First-principles data

Cd3 Se5 Te1 Zn3 in P3m1 by Stillinger-Weber (force field) -> lowest ω_opt(Γ) (< 0 if imaginary) 30.76 1/cm
CsRbZn2Bi2 in P4mm by GGA-PBEsol -> atomic volume 33.5 Å^3/atom
Ta3 Tl1 in P4/mmm, at 3 gigapascals by vdW-DF3-opt1 -> lowest ω_opt(Γ) (< 0 if imaginary) 109.2 1/cm
Al1 B2 N3 in Cmc21, (001) plane strained biaxially by +3%, remaining dimensions unchanged by vdW-DF-C09 -> calculated bandgap energy 4.20 eV
Nb1 W3 in Immm, at 8 gigapascals by rev-vdW-DF2 -> average DOS within approximately ±0.2 eV of the Fermi level 0.387 states/eV per atom, Fermi velocity averaged over the Fermi surface 7.968 10⁵ m/s
open-framework Si (Si24) in Cmcm, +0.5% (010) biaxial strain by mBJ -> calculated Eg^dir 1.201 eV [measured: unstrained Si (Cmcm): smallest direct gap 1.51 eV (single crystal, optical absorption)]
As1 Ba2 Ge2 P1 Rh4 in Amm2 by HSE -> calculated bandgap energy 0.00 eV
As1 Cd4 P2 Rb1 in R-3m, (0001) plane strained biaxially by +1.5%, remaining dimensions unchanged by BEEF-vdW -> calculated bandgap energy 0.00 eV
NaGaGeSeS3 in P1 by PET-OMat-S+D3(BJ) (machine-learned potential) -> atomic volume 24.4 Å^3/atom
Be1 O1 in P42/mnm by r²SCAN -> lowest ω_opt(Γ) (< 0 if imaginary) 188.9 1/cm
Cd2 Hg1 Te6 Zn3 in P3m1 by r²SCAN -> hole effective mass mh* harmonically averaged over directions 0.211 mₑ
CaIn3 in Fm-3m by r²SCAN (remark: doubtful) -> average DOS within approximately ±0.2 eV of the Fermi level 0.530 states/eV per atom, Fermi velocity averaged over the Fermi surface 9.587 10⁵ m/s
Rh3 Ta1 in R-3m by PET-OMat-S (machine-learned potential) -> atomic volume 14.7 Å^3/atom [measured: Rh3 Ta1 (Pm-3m): volume 14.38 Å³/atom (diffraction)]
Cd1 Cr1 F6 Ga1 in P312 by r²SCAN -> lowest ω_opt(Γ) (< 0 if imaginary) 48.40 1/cm
Ga2 Lu1 N3 in Imm2 by HSE -> theoretical density 7.568 g/cc, mean nearest-neighbor separation 1.987 Å, lattice parameter along the a axis 3.326 Å, unit-cell edge length b 10.09 Å, length of lattice vector c 4.663 Å, ⟨dNN⟩ (Ga site, 4-fold coordination) 1.972 Å
S2 Se2 Sn1 W1 in P-6m2 by HSE06+D3(BJ) -> average DOS within approximately ±0.2 eV of the Fermi level 0.207 states/eV per atom